Computed values

Calculations on orthorhombic Ca2GaSi (#38) with rev-vdW-DF2 yield an E_f of -0.54 eV per atom. Calculations on trigonal CuInSn (#156) with PET-OMat-S (machine-learned potential) yield a C44 of 17.17 GPa, a Poisson's ratio νH in the Hill approximation of 0.444, a longitudinal wave velocity of the polycrystalline aggregate of 2.777 km s⁻¹, an aggregate shear-wave velocity VS of 0.884 km s⁻¹ and a Debye temperature from elastic constants of 107.2 K. As measured, WSSe (P3m1) has an optical gap of 1.84 eV (film, 1 layer, photoluminescence band centre). With PBE+D3(BJ), we obtain for WSSe (P-3m1) a theoretical electronic band gap of 0.73 eV. With PET-MAD-S 1.6 (machine-learned potential), we obtain for monoclinic Cu2In2SeS3 (#5) (remark: without LO-TO splitting) an ω_max(Γ) of 308 cm⁻¹. With PBE+D3(BJ), we obtain for rhombohedral ScSbSTe2 (#160) (remark: doubtful) a density of states within about 0.2 eV of the Fermi energy of 0.019 states/eV per atom. With CHGNet 0.3.0 (machine-learned potential), we obtain for B1 YBi a longitudinal wave velocity of the polycrystalline aggregate of 2.875 km s⁻¹, an aggregate shear-wave velocity VS of 1.286 km s⁻¹ and a Debye temperature from elastic constants of 136.1 K. Calculations on tetragonal Ti2Nb2VN5 (#107) ((100) in-plane biaxial strain of +1%) with BLYP yield a volume of 10.6 Å^3/atom. Calculations on trigonal Ge3STe2 (#164) with WC yield a volume of 24.1 Å^3/atom.